We ran HISS on Ga2GeTe(110) surface (space group I-42d) (16.8 Å thin film) and found that its ionization energy is 5.13 eV. When the (11-20) surface of Ca2NBr (space group R-3m) (5.5 Å film) is calculated with LDA, the ionization energy is 3.22 eV. When the neutral point defect Va_O in KLi6BiO6 (space group R-3m) (28-atom supercell) is calculated with r²SCAN, the mean outward relaxation of the nearest neighbours around the defect is 0.177 angstrom and the max. displacement of host atoms is 0.321 angstrom. We ran PBEsol on Au2Ag(100) surface (space group Pnma) (8.7 Å thin film) (remark: doubtful) and found that its density of states N(E) averaged over approximately EF ± 0.2 eV is 0.305 states/eV per atom. When the neutral point defect Va_Os in HfOsAs (space group P31m) (27-atom supercell) is calculated with AM05, the density of states N(E) averaged over approximately EF ± 0.4 eV is 0.424 states/eV per atom. We ran revTPSS on zinc substituting for boron (site 1 of 3) in AlBN2 (space group Imm2, no. 44) (with 25% zinc) (remark: doubtful) and found that its cell spin magnetic moment is 0.150 μB and its maximum atom-resolved spin moment is 0.048 μB. When a neutral Cu interstitial in Na2LiIrCl6 (space group R3) (40-atom cell) is calculated with r2SCAN+D3(BJ)-ATM, the cell spin magnetic moment is 1 μB and the maximum atom-resolved spin moment is 0.223 μB. We ran r²SCAN on Au3Sn3BiSb2 (space group P1) and found that its formation energy per atom is 0.01 eV/atom. When Sn2Ge6Se6TeS (space group Imm2) is calculated with HSE06, the average nearest-neighbor distance around S (CN = 6) is 2.884 angstrom. We ran r2SCAN+rVV10 on Ba4Ag2O(100) surface (space group P21/m) (14.6 Å thin film) (remark: doubtful: it includes the strain energy of another functional's geometry) and found that its surface formation energy is 0.61 J/m². When the neutral point defect Va_Ni in Mg3NiO4 (space group Cmmm) (32-atom supercell) is calculated with r²SCAN, the cell spin magnetic moment is 4 μB and the maximum atom-resolved spin moment is 1.373 μB. We ran r²SCAN on the (110) surface of MoIr3Al2 (space group P4/mmm) (6.1 Å film) and found that its surface formation energy is 2.71 J/m². When the point defect Zr_Sc in ScB4 (space group P4/mbm) (on 1 of 8 sublattice sites) is calculated with r²SCAN, the density of states N(E) averaged over approximately EF ± 0.4 eV is 0.128 states/eV per atom. When MnAl (space group Pm-3m) is calculated with HISS, the maximum atom-resolved spin moment is 3.920 μB. As measured, MnAl (τ, P4/mmm) has an ordered moment of 1.94 μB (for Mn). When the neutral point defect Va_Pd (8-fold site) in HfTi3Pd2 (space group P4mm) (24-atom cell, chemical potentials of the pure elements) is calculated with PET-MAD-S 1.6 (machine-learned potential), the E_f is 2.20 eV. When Ta substituting for Ti in TiNbAlC (space group P-3m1) (1 in 8) is calculated with SevenNet-l3i5 (machine-learned potential), the substitution energy is 0.15 eV. When Nb5VNi2 (space group P-4m2) is calculated with r²SCAN, the density of states N(E) averaged over approximately EF ± 0.4 eV is 1.146 states/eV per atom, the G_Hill is 84.24 GPa, the E_VRH is 220.6 GPa, the enthalpy of mixing ΔH_mix from the Pm-3n end members V3Ni and Nb3Ni is 29.75 meV per atom, the Hill-averaged Poisson ratio is 0.309 and the polycrystalline P-wave velocity is 6.038 km/s. We ran HSE06 on CuZnP2O7 (space group C2/c) and found that its formation energy per atom is -2.00 eV/atom. We ran HSE06 on La substituting for Y in YFeC (space group P42/mmc) (1 in 8) and found that its density of states N(E) averaged over approximately EF ± 0.4 eV is 0.290 states/eV per atom, its spin polarization around the Fermi energy is 8.85 %, its cell spin magnetic moment is 21.72 μB and its maximum atom-resolved spin moment is 2.700 μB. We ran r2SCAN+rVV10 on WHfS4 (space group C2/m) and found that its bulk modulus is 45 GPa. When the point defect Cd_Ga (site 6 of 6) in In2Ga6P7As (space group R3m) (on 1 of 18 sublattice sites) is calculated with HSE06, the substitution energy is 1.74 eV. When Cu4Al3 (space group R3m) is calculated with EAM (force field), the single-crystal elastic constant C44 is 53.65 GPa, the Hill-averaged Poisson ratio is 0.333, the polycrystalline P-wave velocity is 6.099 km/s, the speed of sound (shear waves, polycrystal) is 3.052 km/s and the Debye temperature from elastic constants is 432.8 K. When YbCdSn(10-10) surface (space group P-62m) (12.9 Å thin film) is calculated with HSE06, the work function φ is 3.52 eV. When Pt substituting for Ir in RhIrB2O6 (space group R-3) (1 in 4) is calculated with BLYP (remark: doubtful: it includes the strain energy of another functional's geometry), the substitution energy is 1.30 eV. When CaInN (space group P4/nmm) is calculated with r²SCAN, the atomic volume is 18.3 Å^3/atom. We ran HSEsol on Ge2Si5C(010) surface (space group Cm) (3.7 Å thin film) (remark: doubtful: it includes the strain energy of another functional's geometry) and found that its surface formation energy is 1.06 J/m². We ran DD-r2SCANH on the point defect Cd_Zn in pyrite-type ZnO2 (on 1 of 16 sublattice sites) and found that its calculated width of the largest electronic gap close to EF is 5.688 eV and its calculated energy of the lowest unoccupied state relative to the highest occupied state is 5.688 eV. In experiments on ZnO2 (Pa-3), the band gap is 4.5 eV (nanostructure, optical measurement). We ran HSE06 on the point defect Sn_Ge (3-fold site) in Ca3Pt2Rh2Ge4 (space group C2/m) (on 1 of 12 sublattice sites) and found that its substitution energy is 0.43 eV. We ran r2SCAN+D3(BJ) on a two-dimensional (2D) nanosheet of ScOBr (space group Pmmn) (1-layer) and found that its harmonic average of the effective mass of holes over crystal directions is 1.116 m₀. When Cu substituting for Zn in Mg3ZnO4 (space group P-43m) (1 in 4) is calculated with mTASK, the calculated width of the largest electronic gap close to EF is 3.504 eV and the calculated energy of the lowest unoccupied state relative to the highest occupied state is 0.000 eV. We ran HISS on NbW3Mo2(110) surface (space group Imma) (8.1 Å thin film) and found that its work function φ is 4.01 eV. We ran HSE06 on WRu2(001) surface (space group I41/amd) (17.6 Å thin film) and found that its work function φ is 5.04 eV.